Si(100)-(2×1), with one OH and one H on each dimer, and every OH on the same side of the row, C atom (in C4F5; bonded to 2 F and C; 1.1 Å above the adsorbate-free surface's top heavy atom) of reacted hexafluorobutadiene (split into C4F5 (on Si) and F (on Si)), coverage 0.85 per nm² by HSE06 ΔSCF on r2SCAN+rVV10 geometries (remark: not checked against measurements; other products may be lower; less sure, as electrons probably drifted into a level that the hole pulls down) → C 1s core-level shift with respect to C bound to 2 F and another C in gaseous C4F6 -2.45 eV
α-cristobalite SiO2(101) with 4.9 F per nm², ligand transfer F* + AlCl3 → Cl* + AlFCl2, which hands Cl to a top Si atom (originally bonded to 3 O and 1 F), 1.63 nm² cell by rev-vdW-DF2//r2SCAN+rVV10 (remark: r2SCAN+rVV10 missed its lab check on barriers; a higher saddle may lie on the way) → E(TS) − E(adsorbed state) 0.82 eV, relative energy of the transition state, with the separated reactants as zero 0.27 eV, Ea,rev (from the adsorbed products) 0.66 eV, overall barrier height with desorption, max(Ej − Ei) for state j after state i 0.82 eV
Ni, P at a substitutional site (P_Ni) by RPBE (remark: this method missed its lab check) → elastic dipole P, with Pij = P δij (positive for expansion of the host) -1.4 eV
ZrO2 (space group P42/nmc), tetragonal structure by DFT-PBEsol → cell parameter a 3.585 Å, cell parameter along the c axis 5.179 Å; vs experiment: a = 3.596, c = 5.177 Å (diffraction)
amorphous Ga-Zn oxide (Ga:Zn = 1:5), Zn atom (neighbours O at 1.89, 2.00, 2.01 and 2.05 Å; nearest metal Zn at 2.82 Å; 2.89 Å from the defect) at interstitial H (charge 0; as H on metal; nearest metals Zn at 1.8 Å, Zn at 1.8 Å, Zn at 2.7 Å, Zn at 2.9 Å and Zn at 2.9 Å) by LAK on r2SCAN geometries (remark: a learned potential made the glass; this form is never the stable one in HSE06) → s contribution to the local spin moment in the PAW sphere -0.001 electrons, p-projected spin density integrated over the atomic PAW sphere -0.001 electrons, on-site d spin population (PAW sphere) 0.002 electrons
Cu(111) (clean surface), Ge atom (in GeH3; bonded to 3 H, and to 3 Cu of the surface) of reacted GeH4 (split into GeH3 (on Cu) and H (on Cu)), adsorbed at an areal density of 1.14/nm² by r2SCAN ΔSCF on r2SCAN+rVV10 geometries (remark: its lab check passed, but had no case like this; a 3p hole stands in for the 3d one; other products may be lower) → Ge 3d5/2 core-level binding energy (CLBE, Fermi-level reference, aligned to one measured peak) 29.29 eV
an O vacancy in a stack of monoclinic ZrO2(010) between TiN(001) electrodes, 2.0 Å from the electrode's outer plane at interface 1, at a site bonded to 1 Ti + 2 Zr, 9.2×10¹³ per cm² by DFT-PBEsol (remark: one site in one model; the oxide holds a little charge at the Fermi level; only its sign was checked against measurements) → change in electron barrier height, ΔΦB,n (positive = higher EWF) -0.05 eV
O-vacancy defect in an a-In-Zn-O film composition of In:Zn = 5:1 (atomic) by HSE06 (relaxed in HSE06) (remark: a learned potential made the glass; not checked against measurements; the RPA puts such levels lower in energy; leaves out sites that trap nothing; some of its traps are shallow in r2SCAN, and may ionise in a larger cell) → SD of the (+2/0) CTL over sites 0.50 eV, site-to-site standard deviation of the +2/0 thermodynamic transition level, allowing any energy-lowering hop in each charge state 0.39 eV, σ of ε(+2/0) over sites, both charges on the same site 0.44 eV